First-principles data

At the PBEsol level, trigonal ordered In$_{0.25}$Al$_{0.75}$N [P3m1, #156] (-1.2% uniaxial strain parallel to [0001]) shows a calculated electronic band gap of 1.48 eV.
At the PBEsol level, rhombohedral Al$_2$NP [R3m, #160] (-1.5% isotropic strain within the (0001) plane) shows a length of lattice vector a of 3.394 angstrom, a unit-cell parameter c of 17.58 angstrom, a theoretical density of 2.812 g/cm3, a mean NN distance of 2.018 angstrom, a smallest first-neighbour distance of aluminum of 1.901 angstrom and a distance from aluminum to the furthest atom in its first coordination sphere of 2.028 angstrom.
At the rigid-ion Morse (force field) level, rhombohedral diiron trioxide [R$\bar{3}$c, #167] (-0.8% isotropic strain within the (0001) plane) shows an energy relative to the unstrained structure of 1.525 meV/atom and an average in-plane stress (σ$_{xx}$ + σ$_{yy}$)/2 (tensile > 0) of -3.266 GPa.
According to PBE+D3(BJ), rhombohedral lithium indate [R$\bar{3}$m, #166] (+0.75% uniaxial strain parallel to [0001]) has an energy relative to the unstrained structure of 0.256 meV/atom and a tension-positive uniaxial stress of 0.982 GPa.
According to r²SCAN, orthorhombic Ti$_2$ZrBa$_3$O$_9$ [Pmm2, #25] (at 10 GPa) has an effective mass of electrons of 1.00 m₀.
At the r2SCAN+D3(BJ) level, trigonal tin monophosphide [P$\bar{3}$m1, #164] (remark: doubtful: it includes the strain energy of another functional's geometry) shows a relative energy vs. the I4mm polymorph of 43.88 meV/atom.
At the r²SCAN level, tetragonal VTiCN [P4/mmm, #123] shows an electronic density of states near the Fermi level (within about 0.2 eV) of 0.517 states/eV per atom and a mean Fermi speed of 5.035 10⁵ m/s.
According to PBEsol, Li2ScAsS4 [C2/m] has an effective mass of electrons of 0.88 m₀.
According to HSE06@PBE, tetragonal InLiBa$_2$O$_4$ [P4/mmm, #123] has a calculated electronic band gap of 2.57 eV.
At the LDA level, a two-dimensional (2D) nanosheet of NbTaSe$_2$S$_2$I$_4$ (uniaxially strained in-plane by +0.75%, normal to a shortest lattice vector) shows a CBM depth below vacuum of 3.96 eV.
According to PET-MAD-S 1.6 (machine-learned potential), HfCoNiSi2 [I-4m2] has a volume of 13.2 Å³/atom.
According to r²SCAN, orthorhombic ordered W$_{0.5}$Mo$_{0.5}$N [Amm2, #38] has a calculated electronic band gap of 0.00 eV.
At the PET-OMat-S (machine-learned potential) level, CuMn2BiSe4 [Cm] (+2% uniaxial strain along [010]) shows a volume of 26.9 Å³/atom.
According to MACE-MPA-0+D3(BJ) (machine-learned potential), monoclinic Zn$_2$Be$_3$Mg$_3$S$_8$ [C2/m, #12] has a formation energy of -0.96 eV atom⁻¹.
According to rVV10, tetragonal plumbous oxide [P4/nmm, #129] has a volume of 20.8 Å³/atom. In the lab, PbO (P4/nmm) shows a volume of 19.67 Å³/atom (182 K, diffraction).
According to PBEsol, tetragonal TiZrBa$_2$O$_6$ [P4mm, #99] (+3% isotropic strain within the (001) plane) has a softest optical mode frequency at q = 0 (negative if unstable) of -119.9 cm-1, a mean electronic dielectric constant ε$_∞$ of 5.420 and a zero-frequency electronic refractive index (directional average) of 2.328.
At the LDA level, tetragonal Ti$_4$LaCa$_2$LiO$_{12}$ [I4/mmm, #139] (lattice fixed to that of LiSr$_2$LaTi$_4$O$_{12}$) shows a calculated E$_g$ (direct) of 1.881 eV.
According to LDA, Be4I5Br3 [P1] (at 1 GPa) has a calculated electronic band gap of 4.31 eV.
According to WC, tetragonal manganese(II) chromite [I4$_1$md, #109] ((100) plane strained biaxially by +3%, remaining dimensions unchanged) has a maximum spin magnetic moment on a single atom of 4.362 Bohr magnetons.
At the PBEsol level, tetragonal ZrGeSi$_2$O$_8$ [I$\bar{4}$, #82] (+0.75% isotropic strain within the (001) plane) (remark: doubtful) shows a reciprocal of the direction-averaged inverse hole effective mass of 1.277 m₀.
According to HSE06@PBE, willemite-II trisilicon tetranitride (-1% isotropic strain within the (111) plane) has a calculated E$_g$ (direct) of 5.667 eV. Experimentally, unstrained Si3N4 (γ, spinel, Fd-3m) has a band gap of 5.05 eV (direct).
At the rev-vdW-DF2 level, monoclinic ordered Sn$_{0.75}$Ge$_{0.25}$Se [Pm, #6] (+1% isotropic strain within the (001) plane) shows an effective mass of electrons of 0.22 m₀.
At the PBEsol level, Lu2CdS4 [Fd-3m] shows a bulk modulus of 74 GPa.
At the LDA level, rhombohedral double perovskite TaBiBa$_2$O$_6$ (remark: doubtful: it includes the strain energy of another functional's geometry) shows a formation energy of -2.88 eV atom⁻¹.
According to PW91, rhombohedral Pb$_2$Be$_2$As$_3$P [R3m, #160] has a D(E$_F$) of 0.110 states/eV per atom.
At the PET-OMat-S+D3(BJ) (machine-learned potential) level, Hf2ZrSSe5 [P3m1] shows a formation energy of -1.40 eV atom⁻¹.
According to PBEsol, WC-type VN [P-6m2] (+1% uniaxial strain along [1-100]) has an average strain perpendicular to the loading direction of -0.194 %.
According to PBE, 2H-Si$_{0.5}$Ge$_{0.5}$ has a calculated electronic band gap of 0.37 eV. When Si0.5Ge0.5 (alloy, amorphous) is measured, the optical gap is 1.43 eV (film, hydrogenated a-Si,Ge:H, about 50 at.% Ge, magnetron sputtered, Tauc plot).
At the PBE+D3(BJ) level, trigonal AuAgBr$_2$ [P3m1, #156] (at 1.5 GPa) shows a calculated electronic band gap of 0.00 eV.
At the r2SCANh level, CdGeTi2O6 [R3] shows a calculated electronic band gap of 2.28 eV.
At the Vashishta (force field) level, 19H-SiC [P3m1] (-2.4% biaxial strain in the (0001) plane) shows a volume of 10.0 Å³/atom. Experiment gives unstrained SiC (P3m1) a volume of 10.34 Å³/atom (diffraction).
According to GW (G₀W₀@PBE), orthorhombic yttrium orthoniobate [Cmmm, #65] has a calculated E$_g$ (direct) of 3.643 eV. Experiment gives YNbO4 (C2/c) a band gap of 4.4 eV (transmittance).